First-principles data

## ScAu2 (space group I4/mmm)
BEEF-vdW results
volume per atom: 19.2 Å³/atom

## bismuth oxyselenide (space group I4/mmm, #139), on the r2SCAN structure
G0W0 from HSE06 results
theoretical minimum vertical gap between the valence and conduction bands: 2.32 eV

## pyrope (Al2Mg3Si3O12)
HSEsol results
theoretical minimum vertical gap between the valence and conduction bands: 7.19 eV
lab value: band gap 8.7 eV (pyrope, 300 K, normal-incidence specular reflectance)

## kagome Fe3Sn2 (space group R-3m)
r2SCAN meta-GGA results
formation enthalpy: 0.07 eV per atom

## Ti3GeC2 (space group P63/mmc)
SCAN results
remark: the same as without the splitting, since it is a metal in SCAN
maximum Gamma-point phonon wavenumber with the LO-TO correction: 681 cm-1

## CsInCl3 (space group I4/m)
rVV10 results
cell length a: 16.964 Å
c-axis length: 11.064 Å

## half-Heusler BiPtLu
LAK results
cell length a: 6.734 Å
lab value: a = 6.578 Å (single crystal, X-ray diffraction)

## layered LiCoO2 (space group R-3m)
revPBE results
isotropic modulus of rigidity: 78.6 GPa
orientation-averaged Young's modulus: 198 GPa
isotropic Poisson ratio ν: 0.261
second-order elastic constant C11: 328 GPa
second-order elastic constant C12: 92.8 GPa
second-order elastic constant C13: 57.5 GPa
lab value: shear modulus 80 GPa (pulse-echo ultrasound), Young's modulus 191 GPa (nanoindentation), Poisson's ratio 0.24 (pulse-echo ultrasound)

## ZrTe3O8 (space group Ia-3, #206)
r2SCANh results
formation enthalpy: -1.74 eV per atom

## MgS (space group F-43m), on the r2SCAN structure
DD-RSH-CAM results
theoretical minimum vertical gap between the valence and conduction bands: 5.60 eV

## thorium oxytelluride (space group P4/nmm, #129)
optB88-vdW results
formation enthalpy: -2.81 eV per atom

## sodium iodide (space group Fm-3m, #225)
vdW-DF2 results
second-order elastic constant C33: 31.7 GPa
second-order elastic constant C44: 7.9 GPa
second-order elastic constant C66: 7.9 GPa
lab value: C44 7.33 GPa (300 K)

## palladosilicide (palladium silicide)
r2SCAN meta-GGA results
formation enthalpy: -0.68 eV per atom
lab value: formation enthalpy -0.8297 eV/atom

## Ti2Na2Sb2O (space group I4/mmm, #139)
rev-vdW-DF2 results
magnetization M: 0.00 μ_B/atom

## Th3Si2 (space group P4/mbm, #127)
revTPSS results
formation enthalpy: -0.75 eV per atom
lab value: formation enthalpy -284.9 kJ/mol, or -0.5906 eV/atom (tetragonal, 298 K)

## titanium nitride
r2SCANh results
remark: without LO-TO splitting
highest optical phonon frequency at Γ: 536 cm-1